DFT results

formula & symmetry & case & measured & method & remark & highest zone-center phonon frequency [cm-1] \\
\hline
rhombohedral Hg$_5$Zn$_3$SSe$_7$ & R3m & - & - & PET-OMat-S (machine-learned potential) & without LO-TO splitting & 245 \\
tetragonal RbN$_2$ & I4/mmm & biaxial ε$_∥$ = -0.75%, (100) plane & - & r2SCAN & without LO-TO splitting & 2008 \\
orthorhombic LiSi$_2$C$_4$ & Amm2 & - & - & PET-OMAD-S (machine-learned potential) & without LO-TO splitting & 1308 \\
zinc-blende gallium antimonide & - & uniaxial strain ε = +1.6% along [001] & unstrained GaSb (zinc blende, F-43m): highest zone-centre phonon 225.6 cm⁻¹ (Raman scattering) & PET-OMat-S (machine-learned potential) & without LO-TO splitting & 209 \\
TiZrMo4N6 & P3m1 & - & - & MACE-MPA-0 (machine-learned potential) & without LO-TO splitting & 574 \\
tetragonal STO & - & uniaxial strain ε = -1% along [001] & unstrained SrTiO3 (cubic perovskite, Pm-3m): highest zone-centre phonon 544 cm⁻¹ (single crystal, 300 K, infrared ellipsometry) & PBEsol & without LO-TO splitting & 831 \\
trigonal CdZnTe$_2$ & P3m1 & at a pressure of 6 GPa & - & PBE & without LO-TO splitting & 198 \\
rutile (titanium dioxide) & - & - & highest zone-centre phonon 826 cm⁻¹ (rutile, Raman-active B2g mode) & r2SCAN & without LO-TO splitting & 812 \\
orthorhombic Mn$_2$Fe$_3$ & Fmmm & - & - & MEAM (force field) & without LO-TO splitting & 265 \\
monoclinic Zr$_4$Mo$_5$Fe$_3$ & C2/m & - & - & EAM (force field) & without LO-TO splitting & 336 \\
trigonal Ba$_3$ZrSn$_2$O$_9$ & P-3m1 & - & - & SevenNet-0+D3(BJ) (machine-learned potential) & without LO-TO splitting & 752 \\
cubic thallium lead iodide (TlPbI$_3$) & Pm-3m & at a pressure of 6 GPa & - & rVV10 & without LO-TO splitting & 169 \\
rhombohedral SnGe$_3$Te$_4$ & R-3m & - & - & PBEsol & without LO-TO splitting & 159 \\
MoSSe & - & freestanding sheet & - & PW91 & without LO-TO splitting & 369 \\
α-germanium telluride & - & [11-20] axis strained by +1.5%, remaining dimensions unchanged & unstrained GeTe (R3m): highest zone-centre phonon 123 cm⁻¹ (Raman) & LDA & without LO-TO splitting & 134 \\
CSi5 & I-4m2 & - & - & PBEsol & without LO-TO splitting & 587 \\
NiCu2 & I4/mmm & +0.8% biaxial strain in the (001) plane & - & MEAM (force field) & without LO-TO splitting & 241 \\
YGa3Al4N8 & Pm & - & - & PET-MAD-S 1.6 (machine-learned potential) & without LO-TO splitting & 816 \\
trigonal sulfur (S) & P3$_2$21 & - & S (orthorhombic S8, Fddd): highest zone-centre phonon 470 cm⁻¹ (powder, Raman) & PET-MAD-S 1.6+D3(BJ) (machine-learned potential) & without LO-TO splitting & 459 \\
trigonal SrGeP$_2$ & P3m1 & - & - & PET-OMat-S (machine-learned potential) & without LO-TO splitting & 399 \\
tetragonal HfZrSi$_2$O$_8$ & I-4m2 & - & HfZrSi2O8 (alloy, I41/amd): highest zone-centre phonon 1014 cm⁻¹ (Raman spectroscopy) & PBE & without LO-TO splitting & 979 \\
tetragonal MgLu$_2$O$_4$ & I4/mmm & - & - & MACE-MPA-0+D3(BJ) (machine-learned potential) & without LO-TO splitting & 921 \\
rhombohedral Ta$_2$V$_2$C$_3$Si & R3m & - & - & PET-OMAD-S (machine-learned potential) & without LO-TO splitting & 692 \\
cubic RhAl$_3$ & Pm-3m & uniaxial strain ε = -2% along [111] & - & PET-OMat-S (machine-learned potential) & without LO-TO splitting & 366 \\